[r²SCAN] TiIrAl5 in P4/mmm, Ag_Ir defect, 1 in 4: unit-cell parameter a = 4.162 Å, cell parameter along the c axis = 6.589 Å, mean distance between the dopant and its 8 nearest neighbours = 2.568 Å, relative change in volume per atom = 0.997 %
[r²SCAN] Mg4IrNiIn2 in P-6m2, Al substituting for Mg (next to 3 In, 3 Ir, 4 Mg and 1 Ni), 6.25% Al: unit-cell parameter a = 4.549 Å, cell parameter along the c axis = 8.353 Å, mean distance between the dopant and its 11 nearest neighbours = 2.849 Å, relative change in volume per atom = -0.773 %
[GGA-PBEsol] MgSn3 in I4/mmm, Bi_Sn defect (site 2 of 2), 1 in 24: unit-cell parameter a = 4.618 Å, cell parameter along the c axis = 9.439 Å, mean distance between the dopant and its 12 nearest neighbours = 3.329 Å, relative change in volume per atom = 0.601 %
[r²SCAN] La2CoPtO6 in P21/c: unit-cell parameter a = 5.557 Å, b lattice parameter = 5.717 Å, cell parameter along the c axis = 9.651 Å; vs observed: a = 5.574, b = 5.669 Å (130 K, time-of-flight neutron powder diffraction, on the paper's own axes)
[GGA-PBEsol] Yb4Rh7Ge6 in Im-3m (remark: doubtful): unit-cell parameter a = 8.257 Å; vs observed: a = 8.253 Å (diffraction)
[r²SCAN] W4Rh5Zn in P4/mmm, Ag substituting for Rh (site 2 of 3), 10% Ag: unit-cell parameter a = 2.756 Å, cell parameter along the c axis = 19.11 Å, mean distance between the dopant and its 12 nearest neighbours = 2.814 Å, relative change in volume per atom = 1.096 %
[r²SCAN] Hg3Zn2Te5 in F222, Al substituting for Zn, 1 in 6: unit-cell parameter a = 6.379 Å, b lattice parameter = 6.372 Å, cell parameter along the c axis = 32.50 Å, mean distance between the dopant and its 4 nearest neighbours = 2.668 Å, relative change in volume per atom = 1.455 %
[r²SCAN] SrPd2Al in R-3m, La substituting for Sr, 1 in 8: unit-cell parameter a = 4.348 Å, cell parameter along the c axis = 16.05 Å, mean distance between the dopant and its 14 nearest neighbours = 3.412 Å, relative change in volume per atom = -0.989 %
[r²SCAN] Ga5As3Te3 in Pmm2: unit-cell parameter a = 4.082 Å, b lattice parameter = 12.30 Å, cell parameter along the c axis = 5.819 Å
[r²SCAN] La2Ir4CoAs3 in P-4m2: unit-cell parameter a = 4.224 Å, cell parameter along the c axis = 10.24 Å
[r²SCAN] CsBaIrH6 in F-43m, Pd substituting for Ir, 1 in 8: unit-cell parameter a = 8.385 Å, mean distance between the dopant and its 6 nearest neighbours = 1.676 Å, relative change in volume per atom = 0.253 %
[HSE] CaFeSbO5 in C2/c: unit-cell parameter a = 6.810 Å, b lattice parameter = 9.177 Å, cell parameter along the c axis = 7.379 Å
[r²SCAN] YMoN3 in Cmcm, S_N defect (3-fold site), 8.33% S: unit-cell parameter a = 3.535 Å, b lattice parameter = 13.64 Å, cell parameter along the c axis = 5.978 Å, mean distance between the dopant and its 2 nearest neighbours = 2.273 Å, relative change in volume per atom = 6.487 %
[r²SCAN] Zr2Pt9Sn in P4/mmm: unit-cell parameter a = 4.020 Å, cell parameter along the c axis = 12.10 Å
[r²SCAN] Ni3Au3Te8 in R-3m, Cu substituting for Au (6-fold site), 1 in 6: unit-cell parameter a = 7.845 Å, cell parameter along the c axis = 19.50 Å, mean distance between the dopant and its 6 nearest neighbours = 2.672 Å, relative change in volume per atom = -1.289 %
[r²SCAN] LaPt4CuGa2 in R-3m: unit-cell parameter a = 4.252 Å, cell parameter along the c axis = 26.77 Å
[r²SCAN+D3(BJ)] ZrSHBr in R3m: unit-cell parameter a = 3.545 Å, cell parameter along the c axis = 19.77 Å, crystal density = 4.728 g/cm³, average nearest-neighbor distance ⟨d_NN⟩ = 2.354 Å, S–neighbour distance averaged over the 6 closest atoms = 2.615 Å
[r²SCAN] stannite-type CZTS, Na_Zn defect, 1 in 4: unit-cell parameter a = 5.451 Å, cell parameter along the c axis = 10.88 Å, mean distance between the dopant and its 4 nearest neighbours = 2.572 Å, relative change in volume per atom = 1.998 %
[r²SCAN] Y4ScSe7 in Cm, S_Se defect (site 5 of 7), 1 in 21: unit-cell parameter a = 13.14 Å, b lattice parameter = 3.921 Å, cell parameter along the c axis = 12.05 Å, mean distance between the dopant and its 5 nearest neighbours = 2.866 Å, relative change in volume per atom = -0.551 %
[HSE] Bi2Se3 in P21/m: unit-cell parameter a = 7.545 Å, b lattice parameter = 4.146 Å, cell parameter along the c axis = 10.38 Å, crystal density = 6.697 g/cm³, average nearest-neighbor distance ⟨d_NN⟩ = 2.820 Å, angle between the a and c axes of the conventional cell = 89.29 degrees; vs observed: Bi2Se3 (tetradymite, R-3m): density = 7.51 g/cm³
[r²SCAN] AlB2-type molybdenum diboride, Pd_Mo defect, 12.5% Pd: unit-cell parameter a = 3.069 Å, cell parameter along the c axis = 3.285 Å, mean distance between the dopant and its 12 nearest neighbours = 2.472 Å, relative change in volume per atom = 2.242 %
[GGA-PBEsol] IrIn2 in I4/mcm: unit-cell parameter a = 6.423 Å, cell parameter along the c axis = 5.711 Å, crystal density = 11.89 g/cm³, average nearest-neighbor distance ⟨d_NN⟩ = 2.774 Å, separation of the closest pair of atoms = 2.774 Å
[r²SCAN] SrRu2P2 in I4/mmm, Ir_Ru defect, 1 in 10: unit-cell parameter a = 4.023 Å, cell parameter along the c axis = 11.41 Å, mean distance between the dopant and its 4 nearest neighbours = 2.344 Å, relative change in volume per atom = 0.356 %
[r²SCAN] B1 chromium nitride (remark: not the ground state): unit-cell parameter a = 4.191 Å, crystal density = 5.955 g/cm³, average nearest-neighbor distance ⟨d_NN⟩ = 2.096 Å, separation of the closest pair of atoms = 2.096 Å; vs observed: a = 4.14 Å (cubic B1 rocksalt, paramagnetic, 300 K), density = 6.14 g/cm³ (cubic, theoretical density)